trigonal Fe2Co7Pt in #156 / PET-OMat-S (machine-learned potential) / incompressibility: 160 GPa
monoclinic Pt4SiGe3 in #6 / DFT (PBE) / V/N: 18.4 Å³/atom
RuCu2Al6 in I4/mmm / PET-OMAD-S (machine-learned potential) / formation energy per atom: -0.20 eV atom⁻¹
tetragonal K2Zn6O7 in #136, -1.5% biaxial strain parallel to (100) / HSE06 hybrid DFT / theoretical E_gap: 2.50 eV
tetragonal CdSnO2 in #99 / DFT (PBEsol) (remark: doubtful: the cell is unstable against strain in DFT) / elastic modulus C11: 46.47 GPa / elastic modulus C12: 57.16 GPa / elastic modulus C13: 12.19 GPa / elastic modulus C33: 27.52 GPa / elastic modulus C44: -25.24 GPa
tetragonal LaAgOSe in #109, under 6 GPa / DFT (PBEsol) / a-axis lattice constant: 4.581 Å / c-axis length: 13.94 Å / ρ: 7.760 g/cc / ⟨dNN⟩: 2.343 Å / minimum first-shell distance around La: 2.309 Å / longest center-to-vertex distance in the La coordination polyhedron: 2.309 Å
B2 CuPd in #221 / SevenNet-0 (machine-learned potential) / V/N: 13.7 Å³/atom [expt.: volume 13.34 Å³/atom (diffraction)]
Cd6SSe2Te3 in P3m1 / rev-vdW-DF2 (remark: doubtful: it includes the strain energy of another functional's geometry) / formation energy per atom: -0.46 eV atom⁻¹
W2SSe3, 2D sheet, uniaxially strained in-plane by -0.8%, normal to a shortest lattice vector / DFT (PBEsol) (remark: doubtful) / EA: 3.72 eV
Ta3NbSe10 in Pm / DFT (PBEsol) / ρ: 5.459 g/cc / ⟨dNN⟩: 2.379 Å / a-axis lattice constant: 5.992 Å / lattice parameter b: 4.745 Å / c-axis length: 15.25 Å / conventional unit cell angle β: 90.04 °
cubic CuGa2O4 (copper(II) gallate) in #227 / DFT (PBE) (remark: not the ground state) / formation energy per atom: -1.38 eV atom⁻¹ [expt.: formation enthalpy -1228 kJ/mol (298 K)]
orthorhombic MgGeSb2 in #33, -0.5% biaxial strain parallel to (001) / PET-OMat-S+D3(BJ) (machine-learned potential) / elastic strain energy: 0.386 meV per atom / mean in-plane stress (negative in compression): -0.401 GPa
fluorite-type cobalt disilicide in #225, ε = +3% along [111], all other strain components zero / LDA (VWN) / N(E) within ~0.2 eV of EF: 0.373 states/eV per atom / average band velocity magnitude at EF: 6.982 10⁵ m/s
orthorhombic GaAl2As3 in #44, -2.4% [100] uniaxial strain / DFT (PBEsol) / a-axis lattice constant: 3.929 Å / lattice parameter b: 12.07 Å / c-axis length: 5.744 Å / ρ: 4.247 g/cc / ⟨dNN⟩: 2.445 Å / minimum first-shell distance around Ga: 2.449 Å
demicheleite-(Br) (bismuth thiobromide) in #62, +1.5% [010] uniaxial strain / r2SCAN+D3(BJ) / conduction-band effective mass: 0.43 m₀
orthorhombic AlB7N8 in #42, under 2 GPa / PBE+D3(BJ) / V/N: 9.0 Å³/atom
cubic CsPbBr3 in Pm-3m / revPBE+D3(BJ) / incompressibility: 20 GPa [expt.: CsPbBr3 (orange 3D perovskite, Pnma): bulk modulus 15 GPa (single crystal, high-pressure single-crystal XRD)]
cubic Pt3Bi2Se2 in #199, -2% [110] uniaxial strain / SevenNet-0 (machine-learned potential) / elastic strain energy: -2.560 meV per atom / uniaxial stress (tension positive): -0.307 GPa
rhombohedral ZrAgTeSe in #160 / DFT (PBE) (remark: doubtful: it includes the strain energy of another functional's geometry) / formation energy per atom: -0.60 eV atom⁻¹
orthorhombic SnGeO4 in #31, -1% [100] uniaxial strain / DFT (PBEsol) / conduction-band effective mass: 0.20 m₀
monoclinic ZrHfCN in #8, (010)-plane biaxial strain: +3%, cell clamped out of plane / r2SCAN meta-GGA / N(E) within ~0.2 eV of EF: 0.246 states/eV per atom / elastic strain energy: 40.55 meV per atom / mean in-plane stress (negative in compression): 16.68 GPa
orthorhombic ZrTiGe2 in #51, +2% biaxial strain parallel to (001) / DFT (PBEsol) / V/N: 17.3 Å³/atom
orthorhombic IrNiSi2 in #31 / r2SCAN meta-GGA / ρ: 9.626 g/cc / ⟨dNN⟩: 2.349 Å / a-axis lattice constant: 3.449 Å / lattice parameter b: 5.224 Å / c-axis length: 5.880 Å / average nearest-neighbor distance at the 6-coordinate Ir site: 2.417 Å
tetragonal NbNi9Ga2 in #123, (001)-plane biaxial strain: +2%, cell clamped out of plane / WC (remark: doubtful: the average over energy may be far from the value at the Fermi level itself, and can even change the other way) / N(E) within ~0.4 eV of EF: 0.570 states/eV per atom
tetragonal YRu2Si2 in #139, under 8 GPa / PET-OMat-S (machine-learned potential) (remark: without LO-TO splitting) / highest-frequency Γ mode without LO–TO splitting: 429 cm^-1
rhombohedral Na3H6TaO7 in #146, +1.6% biaxial strain parallel to (0001) / DFT (PBE) (remark: doubtful) / hole effective mass (harmonic mean over directions): 5.361 m₀
tetragonal ZrTiCo2Bi2 in #115 / r2SCAN meta-GGA / V/N: 18.8 Å³/atom
Ta4BC in P4/mcc / revPBE (remark: doubtful: it includes the strain energy of another functional's geometry) / total energy with respect to the I422-ordered phase: -14.22 meV per atom
tetragonal NaLaSn2O6 in #121 / DFT (PBEsol) / a-axis lattice constant: 5.603 Å / c-axis length: 8.202 Å / ρ: 6.388 g/cc / ⟨dNN⟩: 2.144 Å
cubic Ni3Sb in #221 / PET-OMat-S (machine-learned potential) (remark: without LO-TO splitting) / highest-frequency Γ mode without LO–TO splitting: 243 cm^-1
monoclinic SnGe2C3 in #8 / PET-MAD-S 1.6 (machine-learned potential) / GH: 123.3 GPa / isotropic Young's modulus in the Voigt–Reuss–Hill (VRH) scheme: 295.2 GPa / maximum phonon frequency at Γ (simulation cell): 756.4 cm^-1 / total energy with respect to the Imm2-ordered phase: 18.54 meV per atom
In2AlP2Sb in P3m1, on the lattice of In2AlAs2Sb / DFT (PBEsol) (remark: doubtful) / N(E) within ~0.2 eV of EF: 0.057 states/eV per atom